r2SCAN run on orthorhombic lithium neodymium germanide Li2Nd2Ge3 in #63 finished: volume = 20.6 Å³/atom [lab value: volume 20.30 Å³/atom (200 K, diffraction)]